Formula & Symmetry & System & expt. & Functional & Remark & Result \\
\hline
Na2LiAlH6 & Fm-3m & +2% uniaxial strain along [110], other dimensions held & - & DFT-PBE & doubtful & harmonic mean of the directional hole effective masses 0.641 m0 \\
In2CTe & R3m & biaxially strained by +2% in the (0001) plane, cell otherwise fixed & - & DFT-PBE & - & average nearest-neighbor distance 2.414 Å; minimum first-shell coordination distance d_min of In 2.208 Å; first-shell In bond distance (max.) 2.388 Å \\
HfGeTiSiO8 & I-4m2 & at 10 GPa & - & DFT-PBEsol & - & volume 10.3 A^3/atom \\
In2Sn2O7 & C2/m & at 6 GPa & - & HSE06@PBE & - & computed VBM–CBM gap 2.93 eV \\
orthorhombic GeS & Pnma & - & a = 10.47, b = 3.641, c = 4.297 Å (diffraction, on the paper's own axes), density = 4.24 g/cm³ (orthorhombic) & rev-vdW-DF2 & - & unit-cell parameter a 10.57 Å; b-axis lattice constant 3.685 Å; c lattice constant 4.278 Å; calculated density 4.175 g/cm³; average nearest-neighbor distance 2.461 Å; minimum first-shell coordination distance d_min of Ge 2.461 Å \\
MgCuZn4O6 & P3m1 & pressurized to 4 GPa & - & DFT-PBE & doubtful & density of electronic states g(E) within roughly 0.4 eV on either side of the Fermi level 0.243 states/eV per atom; spin polarization near EF -28.79 %; largest local magnetic moment (spin contribution) 0.277 μB \\
CeNi4Cd & F-43m & +1.5% uniaxial strain along [001] & - & DFT-PBE & - & minimum optical phonon frequency ω_min at the Γ point (imaginary modes negative) 103.1 1/cm \\
Ge3Si & R3m & -1.5% biaxial strain in the (0001) plane & - & PET-OMat-S (machine-learned potential) & - & minimum optical phonon frequency ω_min at the Γ point (imaginary modes negative) 66.40 1/cm \\